DFT results

Q: What does HISS give for ordered In₀.₈Al₀.₂Sb (I4̄m2, tetragonal)?
A: The calculated Eg (direct) is 1.070 eV.

Task: estimate the DSH+SOC result for Pb₃MgSe₂Te₂ (R3m, rhombohedral) (-1% isotropic strain within the (101̄0) plane).
Answer: calculated Eg (direct) 0.398 eV

Q: What does SCAN0 give for Ba₂ScBiO₆ (R3̄, rhombohedral) (remark: doubtful)?
A: The calculated Eg (direct) is 4.892 eV.

Task: estimate the HSE12 result for Ga₃P₂As (C2/m, monoclinic).
Answer: calculated Eg (direct) 1.915 eV

Q: What does HSE06 hybrid DFT give for chalcopyrite ZnSiSb₂?
A: The calculated Eg (direct) is 1.297 eV and the reciprocal of the direction-averaged inverse hole effective mass is 0.147 m0.

Q: What does SCAN give for cubic FeS₂ (external pressure of 15 GPa)?
A: The calculated Eg (direct) is 1.115 eV.

Task: estimate the MS-PBEl result for Cu₂CdGeS₂Se₂ (C2, monoclinic).
Answer: calculated Eg (direct) 0.332 eV

Q: What does B1WC give for RuAsTe (P2₁/c, monoclinic)?
A: The calculated Eg (direct) is 1.371 eV.

Task: estimate the r2SCAN+rVV10 result for Y2Br4ICl (Cm).
Answer: calculated Eg (direct) 3.883 eV

Q: What does r2SCAN meta-GGA give for brownmillerite Sr₂In₂O₅ (uniaxially strained by -1.6% along [100])?
A: The calculated Eg (direct) is 1.519 eV.

Q: What does r2SCANh give for Cs2NaInI4 (P2/m)?
A: The calculated Eg (direct) is 3.708 eV.

Task: estimate the r2SCAN meta-GGA result for CsRbLi2Zn2O4 (C222) (+2% uniaxial strain along [001], other dimensions held).
Answer: calculated Eg (direct) 2.987 eV

Task: estimate the GW (G0W0 from HSE06) result for K3Ta2SbO9 (P-3m1).
Answer: calculated Eg (direct) 5.262 eV

Q: What does r2SCAN meta-GGA give for orthorhombic BaTiO₃ (sheared by +2.25% between the [001] and [010] axes)?
A: The calculated Eg (direct) is 3.038 eV.
Measurements on unstrained BaTiO3 (P4mm) find a smallest direct gap of 3.05 eV (298 K, optical absorption).

Q: What does r2SCAN meta-GGA give for Ag2CO3 (P21/m) (+1.5% shear strain between [001] and [010])?
A: The calculated Eg (direct) is 1.549 eV.

Task: estimate the GW (G0W0 from r2SCAN) result for Al₅N₂P₃ (R3m, rhombohedral) (at the lattice parameters of Ga₅N₂P₃).
Answer: calculated Eg (direct) 1.224 eV

Q: What does optB86b-vdW give for PtS (P42/mmc)?
A: The calculated Eg (direct) is 0.355 eV.
In experiments on it, the band gap is 0.64 eV (tetragonal, B17, polycrystal, thermal gap, p-type).

Task: estimate the HISS result for Ga5AlN2Sb4 (P3m1) (remark: doubtful).
Answer: calculated Eg (direct) 0.451 eV

Task: estimate the r2SCAN meta-GGA result for Ba₂MgSb₂ (Cmc2₁, orthorhombic).
Answer: calculated Eg (direct) 1.300 eV

Q: What does HSE06 hybrid DFT give for CdSnSSe (R3̄m, rhombohedral) (at the lattice parameters of PbSnSSe)?
A: The calculated Eg (direct) is 1.074 eV.

Q: What does PBEsol0 give for K₃RbZnAs₂ (R3m, rhombohedral)?
A: The calculated Eg (direct) is 1.996 eV.

Q: What does revM11 give for ordered MgS₀.₂₅Se₀.₇₅ (Cm, monoclinic)?
A: The calculated Eg (direct) is 8.511 eV.

Task: estimate the DD-RSH-CAM result for ordered Mg₀.₂₅Zn₀.₇₅S (P4̄3m, cubic).
Answer: calculated Eg (direct) 4.314 eV
When Mg0.25Zn0.75S (alloy, P63mc) is measured, the band gap is 3.95 eV (film, 300 K, optical transmission).

Q: What does r2SCAN0 give for CsAuTe (Cmcm, orthorhombic)?
A: The calculated Eg (direct) is 3.502 eV.

Q: What does evGW0@r2SCAN give for K₃Sr₃P₂Sb (P6̄2m, hexagonal)?
A: The calculated Eg (direct) is 1.325 eV.

Task: estimate the DD-RSH-CAM result for CdZn₃Se₃Te (P3m1, trigonal) (at the lattice parameters of MgZn₃Se₃Te).
Answer: calculated Eg (direct) 1.887 eV

Task: estimate the r2SCAN meta-GGA result for SrCaPb₂TeS₃ (Pm, monoclinic).
Answer: calculated Eg (direct) 1.968 eV

Task: estimate the HSE06+D3(BJ) result for 1T-PtS2 (P-3m1) (at 1.5 GPa).
Answer: calculated Eg (direct) 1.372 eV

Q: What does DFT-LDA give for NaLiSeO₄ (I4̄, tetragonal) (remark: doubtful: it relaxed to a cell whose proportions differ from the given one's by over 8%)?
A: The calculated Eg (direct) is 3.859 eV.

Task: estimate the HSE06 hybrid DFT result for ordered In₀.₂₅Al₀.₇₅P (P4̄3m, cubic) (at the lattice parameters of InAl₃As₄).
Answer: calculated Eg (direct) 2.525 eV

Q: What does HSE06 hybrid DFT give for K₂CdSnS₄ (C2, monoclinic) (+1.6% axial strain along [010] at fixed cross-section)?
A: The calculated Eg (direct) is 2.959 eV.

Task: estimate the HSE06 hybrid DFT result for SrPbSO₆ (P312, trigonal).
Answer: calculated Eg (direct) 3.140 eV